DFT results

At the GGA-PBE level, Ga5SbAs6 (space group Pmm2) shows a density of electronic states g(E) within roughly 0.4 eV on either side of the Fermi level of 0.190 states/eV per atom.
According to GGA-PBE, InGaSb2 (space group Ima2) has an energy relative to the P-4m2 ordering of 2.827 meV atom⁻¹.
At the GGA-PBEsol level, T′-La2CuO4 shows a volume of 14.0 Å3/atom. As measured, La2CuO4 (Cmce) has a volume of 13.58 Å³/atom (diffraction).
At the PBE+D3(BJ) level, GaSb (space group P4/mmm) shows an E_f of 0.12 eV/atom. Measurements on GaSb (F-43m) find a formation enthalpy of -41.8 kJ/mol (298 K).
According to GGA-PBEsol, AgFeAsCl (space group R3m) (remark: not the ground state) has an E_f of -0.07 eV/atom.
At the r²SCAN level, Mn3Ni3Sn2 (space group Pm) shows a magnetic moment per atom of 0.60 μ_B/atom. When Ni1.5Mn1.5Sn (alloy, Fm-3m) is measured, the saturation moment per atom is 1 μB (3 K, SQUID M(H) extrapolated from 7 T to zero field).
At the WC level, Cr3GaN (space group Pm-3m) (fixed Co3GaN cell) shows a density of electronic states g(E) within roughly 0.2 eV on either side of the Fermi level of 0.929 states/eV per atom and a largest local spin magnetic moment μ_spin of 0.000 Bohr magnetons.
According to PBE0@PBE, Sn3SiO8 (space group Cmmm) (ordering with Pmmm symmetry, 50% of pairs unlike) has a calculated E_g of 3.46 eV.
According to DFT-LDA, a freestanding sheet of Zr2SnPtSe8 (uniaxial strain ε_xx = +1.6%, x ∥ shortest lattice vector) has an EA of 5.40 eV.
At the PET-OMAD-S+D3(BJ) (machine-learned potential) level, TaNb3P4 (space group Cc) (ordering with Cc symmetry, 50% of pairs unlike) shows an E_f of -1.14 eV/atom.
According to GGA-PBEsol, HfP (space group P6_3/mmc) (fixed TiP cell) has an average nearest-neighbor distance ⟨d_NN⟩ of 2.441 Å and an avg. NN distance at the Hf site (6 neighbors) of 2.470 Å.
According to GGA-PBEsol, Cs2PdF6 (space group Fm-3m) (uniaxially strained by -1% along [111]) has a CBM effective mass of 3.10 m₀.